Computed values

At the HSE level, PtCuSn6 (space group R-3) shows a formation energy of -0.06 eV/atom. According to GGA-PBEsol, Ta2O5 (space group I4/mmm) has a formation energy of -2.75 eV/atom. When Ta2O5 (phase not stated) is measured, the formation enthalpy is -2100 kJ/mol, or -3.1 eV/atom (298 K). At the GGA-PBEsol level, KNaBeGeCl6 (space group R3) shows a mean electron effective mass of 1.16 m_e. At the GGA-PBEsol level, Cd2SnGeP2Sb2 (space group C2) shows a lowest optical phonon at the zone centre (negative if imaginary) of 40.22 cm⁻¹. At the r²SCAN level, Zr3Rh2PdAlIn2 (space group Amm2) (-1% biaxial strain in the (001) plane) shows a lattice constant a of 3.400 Å, a lattice constant b of 12.94 Å, a lattice constant c of 7.492 Å, a density of 8.488 g/cm³, a mean distance to the nearest neighbour of 2.670 Å and a shortest distance from Al to its first shell of neighbours of 2.506 Å. According to HSE, scheelite-type YVO4 (space group I41/a) (-1.5% uniaxial strain along [001]) has a lattice constant a of 5.039 Å, a lattice constant c of 11.03 Å, a density of 4.832 g/cm³, a mean distance to the nearest neighbour of 1.820 Å, a shortest distance from Y to its first shell of neighbours of 2.359 Å and a longest distance from Y to its first shell of neighbours of 2.363 Å. As measured, unstrained YVO4 (I41/a) has a = 5.032, c = 11.233 Å (powder, synchrotron X-ray diffraction). As measured, unstrained YVO4 (zircon, I41/amd) has a density of 4.25 g/cm³ (calculated from X-ray cell). According to HSEsol, V3Al (space group P63/mmc) has a volume of 13.4 Å³/atom. At the r2SCAN+D3(BJ) level, Sn2SSe3 (space group P3m1) (at the lattice parameters of W2SSe3) shows a mean distance to the nearest neighbour of 2.648 Å and a mean distance from the Sn site to its 6 nearest neighbours of 2.666 Å. According to r2SCAN+D3(BJ), Nb5Te2 (space group I4/mmm) (remark: without LO-TO splitting) has a highest zone-center phonon frequency of 237 cm-1. According to PET-OMat-S (machine-learned potential), Ta2Mn2FeAl (space group Cmcm) has a shear modulus (Hill average) of 80.04 GPa, a Young's modulus (Hill average) of 209.7 GPa, a Poisson's ratio (Hill average) of 0.310, a longitudinal speed of sound in a polycrystal of 5.083 km/s, a transverse speed of sound in a polycrystal of 2.666 km/s and an elastic Debye temperature of 371.6 K. At the HSE level, C10H14O4Pt (space group P-1) (P = 6 GPa) shows a calculated band gap of 3.11 eV. According to BEEF-vdW, FeNiSb (space group P-62m) (remark: not the ground state) has a net magnetic moment of 0.76 μB/atom. Experiment gives FeNiSb (C1_b half-Heusler, F-43m) a saturation moment per atom of 0.787 μB. According to B3LYP, MgHCl (space group P63/mmc) (+2.25% (11-20) biaxial strain) has a calculated band gap of 4.55 eV. At the r²SCAN level, Pb4SO3 (space group P-43m) shows a formation energy of -0.83 eV/atom. At the mBEEF level, HfTi2N3 (space group P21/m) shows a volume of 10.1 Å³/atom. According to r²SCAN, In4GaSb4As (space group I-4m2) has a calculated band gap of 0.00 eV. At the GGA-PBEsol level, ZrZnPbAl (space group Pmmm) shows a lowest optical phonon at the zone centre (negative if imaginary) of 94.37 cm⁻¹. At the PET-OMat-S (machine-learned potential) level, CoAg2Cu2Al5 (space group Cm) shows a lowest optical phonon at the zone centre (negative if imaginary) of 71.01 cm⁻¹. According to r²SCAN, Ti2RuSi2 (space group P4/mbm) (-2.4% [100] uniaxial strain) has a density of states within about 0.2 eV of the Fermi level of 0.511 states/eV per atom, an energy relative to the unstrained cell of 6.382 meV/atom and a uniaxial stress, positive in tension of -5.578 GPa. At the r²SCAN level, CsK2Ag3C6 (space group C2/m) shows a formation energy of 0.27 eV/atom. At the PET-OMat-S (machine-learned potential) level, Au3Ga (space group Immm) shows a formation energy of -0.11 eV/atom. At the optPBE-vdW level, NiTa2Se6 (space group C2/m) shows a density of states within about 0.2 eV of the Fermi level of 0.197 states/eV per atom. At the GGA-PBEsol level, Hf2NbCo9 (space group R-3m) shows a formation energy of -0.25 eV/atom. According to r²SCAN, ZrTi3B2 (space group P-1) has a volume of 14.0 Å³/atom. At the GGA-PBEsol level, Ta2N (space group P-31m) (+1.2% uniaxial strain along [1-100]) shows a density of states within about 0.2 eV of the Fermi level of 0.353 states/eV per atom, an energy relative to the unstrained cell of 2.050 meV/atom and a uniaxial stress, positive in tension of 4.343 GPa. At the GLLB-SC level, chalcopyrite CuGaTe2 (uniaxial strain ∥ [100]: +3%, transverse dimensions constant) shows a mean electron effective mass of 0.06 m_e. At the PBEsol+DMFT level, Rh5Ni (space group Cmmm) (at the lattice parameters of Rh5Pt) shows a largest lasting moment of a d shell in the paramagnet of 0.284 μB, a largest instantaneous moment of a d shell of 1.330 μB and a mass enhancement of the quasiparticles of 1.422. According to MACE-MPA-0 (machine-learned potential), Y6In3O2 (space group I4/mmm) has a lowest optical phonon at the zone centre (negative if imaginary) of 44.82 cm⁻¹. At the GGA-PBEsol level, In2SSe2 (space group Immm) (at the lattice parameters of Sc2SSe2) shows a density of states within about 0.2 eV of the Fermi level of 0.224 states/eV per atom. According to HSE, V4C3 (space group R-3m) has a calculated band gap of 0.00 eV. At the RPA@r2SCAN level, rock-salt ZrS (remark: doubtful: it includes the strain energy of another functional's geometry) shows an energy relative to the P4/nmm structure of 83.73 meV/atom. According to r2SCAN+rVV10, MgCePt2P2 (space group P-3m1) has a volume of 17.8 Å³/atom.